Simulation summary

corundum-type gallium(III) oxide, uniaxial strain ε = +2% along [0001] | PBEsol | conduction-band effective mass: 0.22 m_0; vs experimental value: Ga2O3 (alpha (corundum, rhombohedral), R-3c): electron mass = 0.297 m_e (film, in the basal plane, infrared ellipsometry)
MoSSe, sheet, strained +1% along both in-plane axes | PBEsol | conduction-band effective mass: 0.47 m_0
SbNbCl8 (Cmmm) | optB88-vdW | conduction-band effective mass: 0.84 m_0
ordered AlTe0.5Se0.25S0.25 (P3m1), uniaxial strain ε = -1% along [1-100] | GLLB-SC | conduction-band effective mass: 0.45 m_0